{"compound": "IrSnTe₄", "space_group": "#12", "system": "+4.5% uniaxial strain along [001], other dimensions held", "method": "PBEsol", "remark": "without LO-TO splitting", "top optical phonon [cm-1]": 164}
{"compound": "Ga6As5Sb", "space_group": "P-4m2", "method": "r2SCAN+D3(BJ)-ATM", "energy of formation [eV/atom]": -0.4}
{"compound": "Mg₂YSi₂", "space_group": "#123", "method": "HSE06", "bulk modulus [GPa]": 74}
{"compound": "AgAl", "space_group": "P4/mmm", "method": "PBEsol", "density of states within about 0.2 eV of the Fermi level [states/eV per atom]": 0.362, "mean Fermi velocity [10⁵ m/s]": 9.803, "Drude plasma energy (mean over directions) [eV]": 8.339, "Drude plasma energy (in the basal plane) [eV]": 8.269, "Drude plasma energy (along c) [eV]": 8.477, "resistivity times mean free path, ρλ (mean over directions) [10⁻¹⁶ Ω m²]": 8.069}
{"compound": "RbIrF6", "space_group": "R-3m", "system": "on the lattice of KIrF6", "method": "SevenNet-0 (machine-learned potential)", "lowest optical phonon at the zone centre (negative if imaginary) [cm⁻¹]": -54.06}
{"compound": "LaIn₃", "space_group": "#139", "method": "HSE06", "density of states within about 0.2 eV of the Fermi level [states/eV per atom]": 0.605, "mean Fermi velocity [10⁵ m/s]": 6.331}
{"compound": "NaLuO₂", "space_group": "#194", "system": "at 6 GPa", "method": "r2SCAN", "volume [Å³/atom]": 13}
{"compound": "NaFeS₂", "space_group": "#12", "method": "LDA", "remark": "not the ground state; doubtful", "volume [Å³/atom]": 17, "measured": "NaFeS2 (I222): volume = 22.84 Å³/atom (diffraction)"}
{"compound": "Ru₂Al₃", "space_group": "#139", "method": "revTPSS", "volume [Å³/atom]": 14}
{"compound": "BaSr₂Pb₃S₆", "space_group": "#12", "method": "r2SCAN", "density [g/cm³]": 5.536, "mean distance to the nearest neighbour [Å]": 2.976, "lattice constant a [Å]": 7.462, "lattice constant b [Å]": 12.91, "lattice constant c [Å]": 7.439, "β of the conventional cell [°]": 109.5}
{"compound": "La₂Fe₂Al₂C", "space_group": "#12", "system": "+1.6% biaxial strain in the (001) plane", "method": "SevenNet-l3i5 (machine-learned potential)", "remark": "without LO-TO splitting", "top optical phonon [cm-1]": 840}
{"compound": "GdCoGe₃", "space_group": "#42", "method": "HSE06", "net moment [μB/atom]": 1.4}
{"compound": "InGeTe₂", "space_group": "#166", "method": "r2SCAN", "remark": "without LO-TO splitting", "top optical phonon [cm-1]": 145}
{"compound": "PtNi3", "space_group": "R-3m", "system": "+3% shear strain between [1-100] and [0001]", "method": "vdW-DF2", "density of states within about 0.2 eV of the Fermi level [states/eV per atom]": 1.698, "mean Fermi velocity [10⁵ m/s]": 2.460, "spin polarisation near the Fermi level [%]": -75.72, "largest spin moment on one atom [μB]": 0.706, "energy relative to the unstrained cell [meV/atom]": 2.351, "shear stress [GPa]": 1.871}
{"compound": "ZrTi₂C", "space_group": "#65", "method": "SevenNet-l3i5 (machine-learned potential)", "lowest optical phonon at the zone centre (negative if imaginary) [cm⁻¹]": 110.1}
{"compound": "CaZnSi", "space_group": "#63", "method": "vdW-DF3-opt1", "density of states within about 0.4 eV of the Fermi level [states/eV per atom]": 0.289}